{"formula": "monoclinic MnFe6(100) slab", "sg": "C2/m", "case": "13.1 Å film", "xc": "BLYP", "density of electronic states g(E) within roughly 0.2 eV on either side of the Fermi level [states/eV per atom]": 1.064, "spin polarization near the Fermi level [%]": 21.88, "maximum spin magnetic moment on a single atom [μ_B]": 2.760}
{"formula": "Hf2ZrS6", "sg": "R-3", "case": "sheet, 1 layer", "xc": "PBE+D3(BJ)", "cleavage energy [J m⁻²]": 0.4}
{"formula": "rhombohedral RuPdSi4", "sg": "R-3m", "xc": "PBEsol", "density of electronic states g(E) within roughly 0.4 eV on either side of the Fermi level [states/eV per atom]": 0.352}
{"formula": "AlHfN2F", "sg": "P-6m2", "case": "(11-20) surface, 8.3 Å film", "xc": "PBE", "conduction band minimum below the vacuum level [eV]": 3.5}
{"formula": "AuCuSn2", "sg": "Pnnm", "case": "(010) surface, 10.8 Å film", "xc": "LDA", "average nearest-neighbor distance [Å]": 2.620, "geometric slab thickness excluding atomic radii [Å]": 9.269, "smallest interatomic separation [Å]": 2.577}
{"formula": "hexagonal TaVN2", "sg": "P-6m2", "case": "neutral C_i, 36-atom cell", "xc": "PBEsol", "max. displacement of host atoms [Å]": 0.688}
{"formula": "trigonal TaSiC2", "sg": "P3m1", "case": "neutral v_C (site 4 of 6), 36-atom cell", "xc": "LDA", "density of electronic states g(E) within roughly 0.4 eV on either side of the Fermi level [states/eV per atom]": 0.319}
{"formula": "trigonal ordered Ga0.5Al0.5As", "sg": "P3m1", "case": "neutral v_Ga (site 1 of 3), 36-atom cell", "xc": "r2SCAN", "average outward movement of the atoms coordinating the defect site [Å]": -0.199, "max. displacement of host atoms [Å]": 0.216}
{"formula": "orthorhombic ordered Cd0.5Zn0.5O", "sg": "Pmn21", "xc": "PBEsol+D3(BJ)", "remark": "doubtful: it relaxed to a cell whose proportions differ from the given one's by over 8%", "atomic volume [Å³ per atom]": 13}
{"formula": "tetragonal TlBiF4", "sg": "P-421m", "xc": "mBJ", "theoretical VBM–CBM gap [eV]": 5.3}
{"formula": "monoclinic GaAlO3", "sg": "Cm", "xc": "HSE06+D3(BJ)", "theoretical largest gap near EF [eV]": 5.043, "theoretical energy gap between occupied and unoccupied states [eV]": 5.043, "experimental value": "GaAlO3 (alloy, R-3c): band gap 6.45 eV (film, XPS energy-loss onset)"}
{"formula": "monoclinic LiCdGa2", "sg": "P2/m", "case": "neutral v_Ga (site 2 of 2), 24-atom cell", "xc": "PBEsol", "remark": "doubtful: the k-mesh, or the interpolation on it, may be too coarse", "density of electronic states g(E) within roughly 0.4 eV on either side of the Fermi level [states/eV per atom]": 0.328}
{"formula": "TiMoN2", "case": "(10-10) slab, about 7 Å thick, with C for the outermost N", "xc": "PBEsol", "density of electronic states g(E) within roughly 0.2 eV on either side of the Fermi level [states/eV per atom]": 0.502}
{"formula": "tetragonal Ba2ZnGe2O7", "sg": "P-421m", "case": "Sb_Ge, 1 in 4", "xc": "mBJ", "total magnetization of the cell [μ_B]": 1, "maximum spin magnetic moment on a single atom [μ_B]": 0.216}
{"formula": "NaTl", "sg": "Pm-3m", "case": "(110) surface, 8.1 Å film", "xc": "PBE+D3(BJ)", "density of electronic states g(E) within roughly 0.2 eV on either side of the Fermi level [states/eV per atom]": 0.629}
{"formula": "monoclinic BaNCSCl", "sg": "P21/m", "case": "As_C, 25% As", "xc": "PBEsol", "total magnetization of the cell [μ_B]": 1, "maximum spin magnetic moment on a single atom [μ_B]": 0.361}
{"formula": "trigonal InPN2", "sg": "P3m1", "case": "nanosheet, 2 layers", "xc": "LDA", "density of electronic states g(E) within roughly 0.2 eV on either side of the Fermi level [states/eV per atom]": 0.215}
{"formula": "orthorhombic cesium lead tribromide(010) slab", "case": "9.1 Å film", "xc": "HSE06", "conduction band minimum below the vacuum level [eV]": 2.4}
{"formula": "hexagonal niobium(IV) selenide", "sg": "P63/mmc", "case": "nanosheet, 4 layers", "xc": "r2SCAN", "remark": "doubtful", "work function φ [eV]": 5.7}
{"formula": "orthorhombic ordered Ge0.5Si0.5O2", "sg": "Cmmm", "xc": "HSEsol", "theoretical largest gap near EF [eV]": 5.072, "theoretical energy gap between occupied and unoccupied states [eV]": 5.072}
{"formula": "tetragonal tungsten trisulphide", "sg": "P4/ncc", "case": "nanosheet, 1 layer", "xc": "r2SCAN", "theoretical VBM–CBM gap [eV]": 1.3}
{"formula": "rhombohedral LaY4N5(11-20) slab", "sg": "R-3m", "case": "3.5 Å film", "xc": "PBE", "theoretical smallest valence-to-conduction band gap at the same k-point [eV]": 0.827}
{"formula": "rhombohedral boron subphosphide", "sg": "R-3m", "case": "neutral v_P, 28-atom cell, P-rich", "xc": "LDA", "remark": "doubtful: it includes the strain energy of another functional's geometry", "defect formation enthalpy ΔHf [eV]": 6.8}
{"formula": "CdCl2-type cadmium(II) bromide", "sg": "R-3m", "case": "nanosheet, 3 layers", "xc": "MS2", "ionization potential (IP) [eV]": 7.5}
{"formula": "monoclinic Sn4GeSi7", "sg": "Pm", "case": "neutral v_Sn (site 3 of 4), 24-atom cell", "xc": "PBEsol", "average outward movement of the atoms coordinating the defect site [Å]": -0.254, "max. displacement of host atoms [Å]": 0.816}
{"formula": "Ba2PtAuAs2", "sg": "P-6m2", "xc": "PBEsol", "remark": "without LO-TO splitting", "highest phonon wavenumber at q = 0 (without LO–TO splitting) [1/cm]": 191}
{"formula": "Y2ScGaN4", "sg": "Cm", "case": "(010) surface, 8.1 Å film", "xc": "PBEsol", "ionization potential (IP) [eV]": 3.4}
{"formula": "trigonal ordered Cd0.5Hg0.5Se0.5Te0.5", "sg": "P3m1", "case": "neutral v_Se, 36-atom cell", "xc": "PBEsol", "average outward movement of the atoms coordinating the defect site [Å]": -0.154, "max. displacement of host atoms [Å]": 1.817}
{"formula": "dilithium telluride", "case": "(111) slab, about 11 Å thick, with Na for the outermost Li", "xc": "PW91+U", "ionization potential (IP) [eV]": 2.8}
{"formula": "monoclinic CsBSe3(001) slab", "sg": "P21/c", "case": "12.2 Å film", "xc": "HSE06@PBE", "theoretical smallest valence-to-conduction band gap at the same k-point [eV]": 2.562}
{"formula": "pyrite-type palladium diselenide(001) slab", "case": "9.5 Å film", "xc": "PBEsol", "surface energy per unit area [J m⁻²]": 0.3}
{"formula": "monoclinic CuGaW2O8", "sg": "P2", "case": "N_O (site 3 of 4), 3.12% N", "xc": "PBE0", "theoretical energy gap between occupied and unoccupied states [eV]": 1.378, "total magnetization of the cell [μ_B]": 1, "maximum spin magnetic moment on a single atom [μ_B]": 0.740}